First-principles data

RbLiClBr [R3m] | SevenNet-l3i5+D3(BJ) (machine-learned potential) | Hill-averaged shear modulus G_H: 6.81 GPa | Hill Young's modulus E_H: 18.55 GPa | C11: 25.42 GPa | C12: 20.50 GPa | C13: 16.59 GPa | C33: 48.69 GPa
orthorhombic HfV3O8 [Pmmm, no. 47] | DFT-PBEsol | length of lattice vector a: 2.958 Å | b: 6.530 Å | length of lattice vector c: 6.548 Å | ρ_calc: 6.031 g cm⁻³ | mean distance to the closest neighbouring atom: 1.936 Å | minimum distance from V to its nearest neighbors: 1.887 Å
tetragonal Co [I4/mmm, no. 139] | EAM (force field) (remark: doubtful: it relaxed to a cell whose proportions differ from the given one's by over 8%) | Hill-averaged shear modulus G_H: 55.39 GPa | Hill Young's modulus E_H: 152.3 GPa | VRH Poisson's ratio: 0.375 | polycrystalline longitudinal elastic wave velocity v_l: 5.606 km/s | transverse sound velocity v_t of the polycrystalline aggregate: 2.508 km/s | elastic Debye temperature θ_D: 377.4 K [experimental value: Co (P63/mmc): Poisson's ratio = 0.32 (single crystal, Voigt-Reuss average of measured single-crystal constants), transverse speed of sound = 3000 m/s, Debye temperature = 445 K (compiled low-temperature limit); Co (hcp (A3), P63/mmc): shear modulus = 79.92 GPa; Co (hcp, P63/mmc): Young's modulus = 200 GPa, longitudinal speed of sound = 5798 m/s (polycrystal)]
cubic ZrSiO4 [F-43m, no. 216], using the GeSiO4 cell parameters | DFT (LDA) | C11: 208.2 GPa | C12: 263.1 GPa | C44: -94.40 GPa
rhombohedral Cs4HfSnCl12 [R-3m, no. 166], +3% (10-10) biaxial strain | DFT-PBEsol | out-of-plane strain ε_⊥ for the (10-10) orientation: -1.913 %
hexagonal BiMn3O6 [P6_3mc, no. 186] | DFT-r2SCAN | magnetization M: 1.20 Bohr magnetons per atom
Ruddlesden-Popper Ba2ZrO4 [I4/mmm, no. 139] | DFT-PBE | volume per atom: 17.4 Å^3/atom [experimental value: volume = 17.16 Å³/atom (diffraction)]
monoclinic TaSbO5 [Pm, no. 6] | HSE06@PBE | calculated E_g (direct): 3.374 eV
tetragonal Cu3Co3Ni4 [P4mm, no. 99] | MACE-MPA-0 (machine-learned potential) (remark: without LO-TO splitting) | top zone-centre optical mode: 255 1/cm
rhombohedral GaF3 [R-3c, no. 167] | DFT-HSE06 | calculated E_g (direct): 7.068 eV [experimental value: band gap = 9.6 eV (rhombohedral)]
ZB InAs, +1% (110) biaxial strain | GFN1-xTB (tight binding) (remark: without LO-TO splitting) | top zone-centre optical mode: 225 1/cm [experimental value: unstrained InAs (F-43m): highest zone-centre phonon = 216.3 cm⁻¹ (Raman line scan)]
rhombohedral Al2O3 [R-3, no. 148], -3% (0001) biaxial strain | DFT-HSE06 | calculated band gap E_g: 8.06 eV [experimental value: unstrained Al2O3 (sapphire, R-3c): band gap = 9.0 eV]